- TaRu2Co (P4/mmm): MACE-MPA-0 (machine-learned potential) Hill shear modulus 113.4 GPa, Hill-averaged Young's modulus 298.6 GPa, C$_{11}$ 365.2 GPa, C$_{12}$ 194.1 GPa, C$_{13}$ 234.4 GPa, C$_{33}$ 392.9 GPa
- Ni$_{2}$PdFe (No. 160): EAM (force field) Hill shear modulus 52.09 GPa, Hill-averaged Young's modulus 139.7 GPa, C$_{11}$ 239.8 GPa, C$_{12}$ 110.6 GPa, C$_{13}$ 90.17 GPa, C$_{33}$ 259.0 GPa
- MnCdC2O6 (R-3): PBEsol Hill shear modulus 39.52 GPa, Hill-averaged Young's modulus 105.5 GPa, C$_{11}$ 200.1 GPa, C$_{12}$ 97.23 GPa, C$_{13}$ 76.72 GPa, C$_{33}$ 111.9 GPa
- In5Sb3As2 (I-4m2): PET-OMat-S (machine-learned potential) Hill shear modulus 20.38 GPa, Hill-averaged Young's modulus 52.57 GPa, C$_{11}$ 74.39 GPa, C$_{12}$ 18.94 GPa, C$_{13}$ 32.36 GPa, C$_{33}$ 58.96 GPa
- SnCd$_{3}$Pt$_{3}$Sb (No. 6): PET-OMat-S (machine-learned potential) Hill shear modulus 18.84 GPa, Hill-averaged Young's modulus 51.90 GPa, VRH Poisson's ratio 0.378, longitudinal acoustic velocity (polycrystalline average) 2.903 km s⁻¹, polycrystalline transverse sound velocity 1.287 km s⁻¹, Debye temperature derived from elastic moduli 156.2 K
- Ni4TiSiO8 (F-43m): MACE-MPA-0 (machine-learned potential) Hill shear modulus 75.28 GPa, Hill-averaged Young's modulus 197.4 GPa, C$_{11}$ 280.5 GPa, C$_{12}$ 120.5 GPa, C$_{44}$ 72.30 GPa, VRH Poisson's ratio 0.311
- rutile germanium dioxide (No. 136): r2SCAN Hill shear modulus 148.6 GPa, Hill-averaged Young's modulus 372.4 GPa, C$_{11}$ 327.9 GPa, C$_{12}$ 185.5 GPa, C$_{13}$ 179.2 GPa; vs expt.: shear modulus 150.8 GPa (rutile structure, 298 K, isotropic average), Young's modulus 378 GPa (tetragonal, isotropic average), C11 337.2 GPa (single crystal, ultrasonics), C12 188.2 GPa (rutile structure, 298 K), C13 187.4 GPa (rutile structure, 298 K)
- GaInTe$_{2}$ (No. 187): SevenNet-l3i5+D3(BJ) (machine-learned potential) Hill shear modulus 10.54 GPa, Hill-averaged Young's modulus 27.92 GPa, C$_{11}$ 54.85 GPa, C$_{12}$ 25.93 GPa, C$_{13}$ 15.10 GPa, C$_{33}$ 31.32 GPa
- vacancy-ordered double perovskite Rb2SnBr6 (Fm-3m), on the lattice of K2SnBr6: PET-OMat-S+D3(BJ) (machine-learned potential) Hill shear modulus 7.75 GPa, Hill-averaged Young's modulus 20.16 GPa, C$_{11}$ 23.15 GPa, C$_{12}$ 13.70 GPa, C$_{44}$ 10.79 GPa, VRH Poisson's ratio 0.301; vs expt.: unstrained Rb2SnBr6 (Fm-3m): C11 19 GPa (Brillouin scattering / ultrasonics), C12 10.4 GPa (Brillouin scattering / ultrasonics), C44 8.4 GPa (Brillouin scattering / ultrasonics)
- Zr$_{3}$HfO$_{8}$ (No. 21): MACE-MPA-0 (machine-learned potential) Hill shear modulus 34.99 GPa, Hill-averaged Young's modulus 97.69 GPa, VRH Poisson's ratio 0.396, longitudinal acoustic velocity (polycrystalline average) 6.120 km s⁻¹, polycrystalline transverse sound velocity 2.541 km s⁻¹, Debye temperature derived from elastic moduli 348.5 K
- MoNbTi$_{2}$C$_{4}$ (No. 160): PET-OMat-S (machine-learned potential) Hill shear modulus 169.5 GPa, Hill-averaged Young's modulus 423.1 GPa, C$_{11}$ 498.5 GPa, C$_{12}$ 158.4 GPa, C$_{13}$ 183.4 GPa, C$_{33}$ 471.9 GPa
- NiFe$_{2}$ (No. 63): SevenNet-l3i5 (machine-learned potential) Hill shear modulus 38.40 GPa, Hill-averaged Young's modulus 108.0 GPa, highest Gamma-point phonon wavenumber of the calculated cell 269.0 1/cm, ΔE relative to the I4/mmm configuration -44.69 meV per atom, VRH Poisson's ratio 0.406, longitudinal acoustic velocity (polycrystalline average) 5.457 km s⁻¹
- B$_{5}$N$_{2}$P$_{2}$As (No. 8): MACE-MPA-0 (machine-learned potential) Hill shear modulus 107.3 GPa, Hill-averaged Young's modulus 270.1 GPa
- Zn$_{4}$MgO$_{5}$ (No. 166): rigid-ion Morse (force field) Hill shear modulus 110.9 GPa, Hill-averaged Young's modulus 277.6 GPa, C$_{11}$ 338.3 GPa, C$_{12}$ 113.3 GPa, C$_{13}$ 106.1 GPa, C$_{33}$ 345.6 GPa
- ScGaN2 (P3m1), on the lattice of ScAlN2: PBE Hill shear modulus 55.82 GPa, Hill-averaged Young's modulus 151.5 GPa, C$_{11}$ 276.9 GPa, C$_{12}$ 141.5 GPa, C$_{13}$ 139.8 GPa
- AlGaPSb (No. 25): PBEsol Hill shear modulus 37.14 GPa, Hill-averaged Young's modulus 93.80 GPa, VRH Poisson's ratio 0.263, empirical-model Hv 5.608 GPa, longitudinal acoustic velocity (polycrystalline average) 5.209 km s⁻¹
- In$_{2}$Au$_{2}$SSe$_{3}$ (No. 5): MACE-MPA-0 (machine-learned potential) (remark: doubtful: it relaxed to a cell whose proportions differ from the given one's by over 8%) Hill shear modulus 10.81 GPa, Hill-averaged Young's modulus 27.22 GPa
- Ti$_{3}$CN$_{2}$ (No. 71): MACE-MPA-0 (machine-learned potential) Hill shear modulus 206.0 GPa, Hill-averaged Young's modulus 498.1 GPa, VRH Poisson's ratio 0.209, longitudinal acoustic velocity (polycrystalline average) 10.32 km s⁻¹, polycrystalline transverse sound velocity 6.263 km s⁻¹, Debye temperature derived from elastic moduli 966.9 K
- Sc$_{2}$CdO$_{4}$ (No. 82): SevenNet-l3i5 (machine-learned potential) Hill shear modulus 17.99 GPa, Hill-averaged Young's modulus 49.57 GPa, C$_{11}$ 75.35 GPa, C$_{12}$ 61.80 GPa, C$_{13}$ 61.02 GPa, C$_{33}$ 93.28 GPa
- Al$_{2}$In$_{5}$Sb$_{7}$ (No. 160): MACE-MPA-0 (machine-learned potential) Hill shear modulus 18.45 GPa, Hill-averaged Young's modulus 48.35 GPa, C$_{11}$ 71.84 GPa, C$_{12}$ 29.39 GPa, C$_{13}$ 24.50 GPa, C$_{33}$ 81.12 GPa
- Hg$_{6}$Cd$_{2}$S$_{7}$Se (No. 8): PET-OMAD-S (machine-learned potential) Hill shear modulus 14.04 GPa, Hill-averaged Young's modulus 38.93 GPa, VRH Poisson's ratio 0.387, longitudinal acoustic velocity (polycrystalline average) 3.286 km s⁻¹, polycrystalline transverse sound velocity 1.414 km s⁻¹, Debye temperature derived from elastic moduli 161.4 K
- WMo$_{2}$N$_{3}$ (No. 187): PET-OMat-S (machine-learned potential) Hill shear modulus 130.9 GPa, Hill-averaged Young's modulus 349.3 GPa, C$_{11}$ 555.6 GPa, C$_{12}$ 200.1 GPa, C$_{13}$ 263.2 GPa, C$_{33}$ 594.9 GPa
- HfMo2N3 (P-6m2): MACE-MPA-0 (machine-learned potential) Hill shear modulus 152.1 GPa, Hill-averaged Young's modulus 394.9 GPa, C$_{11}$ 494.2 GPa, C$_{12}$ 209.3 GPa, C$_{13}$ 225.4 GPa, C$_{33}$ 648.6 GPa
- NbTiHfN$_{3}$ (No. 156): SevenNet-l3i5 (machine-learned potential) Hill shear modulus 99.22 GPa, Hill-averaged Young's modulus 261.5 GPa, C$_{11}$ 351.8 GPa, C$_{12}$ 151.0 GPa, C$_{13}$ 204.1 GPa, C$_{33}$ 337.4 GPa
- As2Te3 (C2/m): r2SCAN+D4 Hill shear modulus 17.76 GPa, Hill-averaged Young's modulus 43.01 GPa, VRH Poisson's ratio 0.211
- AlGaSc$_{2}$O$_{6}$ (No. 146): SevenNet-0 (machine-learned potential) Hill shear modulus 83.58 GPa, Hill-averaged Young's modulus 219.7 GPa, C$_{11}$ 326.3 GPa, C$_{12}$ 158.1 GPa, C$_{13}$ 127.5 GPa, C$_{33}$ 302.1 GPa
- Zr4V4W3Re (C2/m): PET-OMat-S (machine-learned potential) Hill shear modulus 49.64 GPa, Hill-averaged Young's modulus 135.2 GPa
- GeSiO4 (Cmmm): SevenNet-l3i5 (machine-learned potential) Hill shear modulus 154.6 GPa, Hill-averaged Young's modulus 382.2 GPa, VRH Poisson's ratio 0.236, longitudinal acoustic velocity (polycrystalline average) 9.287 km s⁻¹, polycrystalline transverse sound velocity 5.459 km s⁻¹, Debye temperature derived from elastic moduli 873.0 K
- SiGe (No. 44): LDA Hill shear modulus 62.03 GPa, Hill-averaged Young's modulus 149.8 GPa, VRH Poisson's ratio 0.208, empirical-model Hv 9.366 GPa, longitudinal acoustic velocity (polycrystalline average) 6.437 km s⁻¹
- Mg2CdCl6 (C2/m): PET-OMAD-S+D3(BJ) (machine-learned potential) Hill shear modulus 13.86 GPa, Hill-averaged Young's modulus 35.08 GPa, VRH Poisson's ratio 0.265
- PbAs2O6 (P-31m): PBEsol Hill shear modulus 58.49 GPa, Hill-averaged Young's modulus 151.7 GPa, C$_{11}$ 271.9 GPa, C$_{12}$ 113.3 GPa, C$_{13}$ 67.25 GPa
- CdSb4 (P21/c): PET-MAD-S 1.6 (machine-learned potential) Hill shear modulus 11.59 GPa, Hill-averaged Young's modulus 31.03 GPa, highest Gamma-point phonon wavenumber of the calculated cell 171.6 1/cm